First-principles data

kalininite (ZnCr2S4)
functional: SCAN
B_0: 99 GPa
experiment: bulk modulus = 96 GPa (300 K, synchrotron powder XRD in a diamond anvil cell with helium)

PbF2 (Fm-3m)
functional: vdW-DF3-opt2
B_0: 73 GPa
experiment: bulk modulus = 60.17 GPa (fluorite, 298 K, adiabatic, from single-crystal elastic constants, resonance)